DFT results

Q: What does DFT-r2SCAN give for Mo4 Nb3 Ta1 W4 (Cm) (under uniaxial strain of -3% in the [100] direction) (remark: doubtful: the k-mesh, or the interpolation on it, may be too coarse)?
A: The density of states within about 0.4 eV of the Fermi level is 0.524 states/eV per atom.

Task: estimate the DFT-r2SCAN result for Co4NiSi10 (R-3m) (+0.8% biaxial strain in the (10-10) plane).
Answer: density of states within about 0.4 eV of the Fermi level 0.265 states/eV per atom, energy relative to the unstrained cell 1.625 meV/atom and mean in-plane stress, positive in tension 2.505 GPa

Q: What does rev-vdW-DF2 give for TaSiCSn (P3m1)?
A: The density of states within about 0.4 eV of the Fermi level is 0.568 states/eV per atom.

Task: estimate the DFT-r2SCAN result for NbW2MoSe8 (P-6m2) (-4.5% biaxial strain in the (0001) plane).
Answer: density of states within about 0.4 eV of the Fermi level 0.245 states/eV per atom

Q: What does DFT-PBEsol give for Mo3Sb7 (Im-3m) (+1.5% uniaxial strain along [111], other dimensions held)?
A: The density of states within about 0.4 eV of the Fermi level is 0.841 states/eV per atom, the energy relative to the unstrained cell is 3.067 meV/atom and the uniaxial stress, positive in tension is 3.073 GPa.

Q: What does DFT-r2SCAN give for Fe3 Ni8 Pt1 (C2/m)?
A: The density of states within about 0.4 eV of the Fermi level is 0.592 states/eV per atom, the spin polarisation near the Fermi level is -51.29 % and the largest spin moment on one atom is 3.203 μB.

Q: What does DFT-PBEsol give for mercury thiochromite (HgCr₂S₄) (Fd-3m) (remark: doubtful)?
A: The density of states within about 0.4 eV of the Fermi level is 0.085 states/eV per atom and the spin polarisation near the Fermi level is 55.23 %.

Q: What does DFT-PBEsol give for Au1 In1 Te2 (P-6m2) (P = 0.5 GPa)?
A: The density of states within about 0.4 eV of the Fermi level is 0.481 states/eV per atom.

Q: What does DFT (LDA) give for TiMo3Se4Te4 (P3m1) (+2% biaxial strain in the (0001) plane)?
A: The density of states within about 0.4 eV of the Fermi level is 0.316 states/eV per atom.

Task: estimate the DFT-PBEsol result for OsC2 (Pmmn).
Answer: density of states within about 0.4 eV of the Fermi level 0.315 states/eV per atom

Q: What does SCAN give for N6 Nb4 Ti1 Zr1 (C2) (P = 3 GPa)?
A: The density of states within about 0.4 eV of the Fermi level is 0.351 states/eV per atom.

Task: estimate the DFT (LDA) result for cobalt digermanide (CoGe₂) (Cmce) (P = 8 GPa).
Answer: density of states within about 0.4 eV of the Fermi level 0.381 states/eV per atom

Q: What does DFT-PBEsol give for Ti8Al4CN3 (P-3m1)?
A: The density of states within about 0.4 eV of the Fermi level is 0.440 states/eV per atom.

Task: estimate the DFT-PBEsol result for Ag4 Al7 Ga1 (R3m) (constrained to the Cu₄GaAl₇ lattice).
Answer: density of states within about 0.4 eV of the Fermi level 0.261 states/eV per atom

Task: estimate the DFT-PBE result for Au2CuSn3 (C2/m) (+2% uniaxial strain along [010]).
Answer: density of states within about 0.4 eV of the Fermi level 0.354 states/eV per atom and uniaxial stress, positive in tension 0.664 GPa

Task: estimate the DFT-PBEsol result for Cu1 Mg1 O2 (P4/mmm) (constrained to the CuMnO₂ lattice).
Answer: density of states within about 0.4 eV of the Fermi level 0.393 states/eV per atom and largest spin moment on one atom 0.000 μB

Task: estimate the vdW-DF result for Na9Sn4 (Cmcm) (+1.5% shear strain between [010] and [001]).
Answer: density of states within about 0.4 eV of the Fermi level 0.284 states/eV per atom

Q: What does DFT-r2SCAN give for C5 Hf1 N1 Nb3 Ti2 (Cm)?
A: The density of states within about 0.4 eV of the Fermi level is 0.282 states/eV per atom.

Task: estimate the AM05 result for titanium monophosphide (TiP) (Fm-3m) (initial space group C2/m).
Answer: density of states within about 0.4 eV of the Fermi level 0.620 states/eV per atom

Q: What does DFT-PBEsol give for TiV2NbO8 (Pmmm)?
A: The density of states within about 0.4 eV of the Fermi level is 0.498 states/eV per atom, the spin polarisation near the Fermi level is 75.60 % and the largest spin moment on one atom is 1.163 μB.

Q: What does DFT-PBEsol give for CoPdNi2Si8 (Cm) (+1.6% biaxial strain in the (001) plane)?
A: The density of states within about 0.4 eV of the Fermi level is 0.227 states/eV per atom, the energy relative to the unstrained cell is 3.981 meV/atom and the mean in-plane stress, positive in tension is 3.114 GPa.

Task: estimate the rev-vdW-DF2 result for Mo3 Re1 S8 (Imm2) ((010) biaxial strain, ε = +1%).
Answer: density of states within about 0.4 eV of the Fermi level 0.288 states/eV per atom, energy relative to the unstrained cell 2.157 meV/atom and mean in-plane stress, positive in tension 2.080 GPa

Task: estimate the DFT-PBE result for I2 N2 Pd3 Y1 (Cc) ((001) biaxial strain, ε = -3%).
Answer: density of states within about 0.4 eV of the Fermi level 0.425 states/eV per atom, energy relative to the unstrained cell 8.342 meV/atom and mean in-plane stress, positive in tension -1.975 GPa

In the lab, Fe6 Ge6 Zr1 (P6/mmm) shows an ordered moment of 1.96 μB (for Fe, 2 K, powder neutron diffraction).
Task: estimate the DFT (LDA) result for Fe6 Ge6 Zr1 (P6/mmm).
Answer: density of states within about 0.4 eV of the Fermi level 1.027 states/eV per atom, spin polarisation near the Fermi level -34.46 % and largest spin moment on one atom 1.427 μB